Calculated properties

[DFT-PBE] rhombohedral LiBiO3 in R-3 (remark: doubtful): hole effective mass (harmonic mean over directions) = 3.613 m_0
[DFT-PBEsol] monoclinic SnPtTe4 in P2/m, uniaxially strained by +2.4% along [010]: DOS near E_F (about ±0.2 eV) = 0.378 states/eV per atom, strain energy E_s = 3.617 meV/atom, uniaxial stress (tension positive) = 1.818 GPa
[PET-OMAD-S (machine-learned potential)] orthorhombic W2Ta3 in Fmmm, uniaxially strained by -2% along [100]: strain energy E_s = 3.805 meV/atom, uniaxial stress (tension positive) = -3.760 GPa
[DFT-PBEsol] monoclinic ordered Ge0.75Si0.25O2 in C2/m, uniaxially strained by -2.4% along [100]: volume = 8.9 A^3/atom
[HSE06@PBE] trigonal ordered Hg0.5Zn0.5S in P3m1, uniaxially strained by -1.6% along [0001]: calculated direct band gap = 1.373 eV
[DFT (LDA)] trigonal GeSi3C3Sn in P3m1 (remark: doubtful: it includes the strain energy of another functional's geometry): ΔH_f = 0.03 eV per atom
[SevenNet-l3i5 (machine-learned potential)] orthorhombic HFeO2 in Cmcm, starting from the Cmcm structure: relative energy vs. the Pnma polymorph = 19.81 meV/atom
[PW91] KNaTa2O6 in P4/mmm (remark: doubtful): CBM effective mass = 0.41 m_0
[GFN1-xTB (tight binding)] hexagonal ordered W0.75Mo0.25S2 in P-6m2, [0001], [11-20] shear strain component = +2.4% (remark: doubtful: it relaxed to a cell whose proportions differ from the given one's by over 8%): strain energy E_s = 0.320 meV/atom, τ = 0.243 GPa
[MACE-MPA-0 (machine-learned potential)] ErCoAuB2 in I-4m2: elastic modulus C44 = 69.36 GPa, Hill-averaged Poisson ratio = 0.296, longitudinal sound velocity v_l (polycrystalline) = 4.765 km s⁻¹, transverse acoustic velocity v_T in polycrystalline form = 2.564 km s⁻¹, θ_D from elastic constants = 366.6 K
[PBE+D3(BJ)] Re4Se5Te3 in P3m1: theoretical density = 10.06 g/cm^3, average nearest-neighbour interatomic distance = 2.565 Å, lattice constant a = 3.332 Å, lattice parameter c = 26.13 Å, average Re-site bond length (6 nearest neighbors) = 2.598 Å
[PET-OMAD-S (machine-learned potential)] CuSbS2 in R-3m: ΔH_f = -0.17 eV per atom [expt.: CuSbS2 (Pnma): formation enthalpy -126.9 kJ/mol (powder, 298 K, EMF with a Cu+ solid electrolyte)]
[DFT-PBEsol] LiO4I, sheet: ionization potential = 8.51 eV
[DFT-PBEsol] GeSi5 in P3m1: volume = 20.5 A^3/atom
[AM05] Be3ZnO3S in Pm: ΔH_f = -1.85 eV per atom
[PBE+D3(BJ)] trigonal BeCl2 in P-3m1: theoretical density = 2.562 g/cm^3, average nearest-neighbour interatomic distance = 2.248 Å, lattice constant a = 3.231 Å, lattice parameter c = 5.731 Å, d_min(Be–any atom) = 2.248 Å [expt.: BeCl2 (phase not stated): density 1.9 g/cm³ (specific gravity)]